Simulation summary

formula  space group  system  theory  remark  result  experiment
orthorhombic C2CrN2W3  Fmm2, #42  -2.4% biaxial strain in the (001) plane  WC  -  calculated band gap E_g 0.0 eV  -
cubic IO4Rb  F-43m, #216  -  AM05  -  lowest zone-center optical phonon frequency (negative if imaginary) -85.89 1/cm  -
hexagonal SbSe4V  P6_3/mmc, #194  -2.4% biaxial strain in the (0001) plane  PBE+D3(BJ)  -  calculated band gap E_g 0.0 eV  -
orthorhombic ordered Ge0.1Si0.9  Imm2, #44  -  GFN1-xTB (tight binding)  -  V/N 22 Å^3/atom  -
tetragonal Ga2S2Te  I4_1md, #109  +1.2% biaxial strain in the (001) plane  r2SCAN+D3(BJ)  -  energy relative to the unstrained structure 1.410 meV atom⁻¹; mean biaxial stress (tension positive) 0.863 GPa  -
ordered W0.5Mo0.5Te2  -  two-dimensional crystal  r2SCAN  -  WF 4.6 eV  -
In3Li5O4  C2/m  -  PBE  -  calculated density 4.373 g/cm³; mean nearest-neighbour distance 2.015 angstrom; lattice parameter a 8.480 angstrom; unit cell dimension b 6.670 angstrom; cell length c 6.099 angstrom; β (conventional cell) 102.7 °  -
tetragonal CO2Ti2  I4/mmm, #139  -  rVV10  -  heat of formation -1.3 eV per atom  -
trigonal HfS3Se3Zr2  P3m1, #156  -3% uniaxial strain along [11-20]  r2SCAN+D3(BJ)  -  V/N 23 Å^3/atom  -
wurtzite AsIn  P6_3mc, #186  +2% uniaxial strain along [1-100], other dimensions held  PET-OMAD-S (machine-learned potential)  -  energy relative to the unstrained structure 2.876 meV atom⁻¹; σ_uniaxial (tensile > 0) 1.622 GPa  -
hexagonal Au5Na  P6/mmm, #191  -  PBE  -  heat of formation -0.2 eV per atom  -
cubic NbRu2Ti  Fm-3m, #225  at 5 GPa  SevenNet-0 (machine-learned potential)  without LO-TO splitting  highest Γ-point phonon frequency 180 1/cm  -
orthorhombic Si6TaTi2  C222, #21  -  MACE-MPA-0 (machine-learned potential)  -  G_Hill 131.8 GPa; modulus of elasticity (Hill average) 322.8 GPa; Poisson's ratio (Hill) 0.225; polycrystalline P-wave velocity 8.001 km/s; polycrystalline shear wave velocity 4.768 km/s; Debye temperature (elastic) 649.4 K  -
trigonal GaIn5N6  P31m, #157  +3% uniaxial strain along [1-100]  LDA  -  mean ε_trans -0.950 %  -
monoclinic Ga5InS6  Cm, #8  -  PET-MAD-S 1.6+D3(BJ) (machine-learned potential)  without LO-TO splitting  highest Γ-point phonon frequency 374 1/cm  -
orthorhombic ordered In0.75Ga0.25P  Amm2, #38  -  GW (G0W0 from PBE)  -  calculated band gap E_g 1.2 eV  In0.75Ga0.25P (P63mc): band gap 1.6 eV (nanostructure, 10 K, photoluminescence assigned to band-to-band emission)
orthorhombic Ag3Co  Pmm2, #25  +3% uniaxial strain along [100]  WC  -  density of states within about 0.2 eV of the Fermi energy 1.022 states/eV per atom; spin polarization near the Fermi level -74.31 %; largest atomic spin magnetic moment 1.684 Bohr magnetons  -
ScN  P63mc  on the lattice of GaN  PBE  without LO-TO splitting  highest Γ-point phonon frequency 708 1/cm  ScN (Fm-3m): highest zone-centre phonon 340.7 cm⁻¹ (film, spectroscopic ellipsometry)
CaMgS2  R-3m  -  PET-MAD-S 1.6 (machine-learned potential)  -  V/N 20 Å^3/atom  -
Pb3SSe2  P-3m1  -  LDA  -  heat of formation -0.3 eV per atom  -
orthorhombic ordered Nb0.5Ta0.5VSi2  Pmmm, #47  at 8 GPa  PBEsol  -  V/N 14 Å^3/atom  -
CuAl2-type CrSb2  -  spins alternating (110) planes  PBE  -  V/N 21 Å^3/atom  CrSb2 (Pnnm): volume 22.59 Å³/atom (diffraction)
chalcopyrite AgInSe2  I-42d, #122  -1% biaxial strain in the (001) plane  LDA  -  energy relative to the unstrained structure 0.767 meV atom⁻¹; mean biaxial stress (tension positive) -0.468 GPa  -
SnSiO4  F-43m  -  PBEsol+U  -  electron effective mass m* 0.48 m_0  -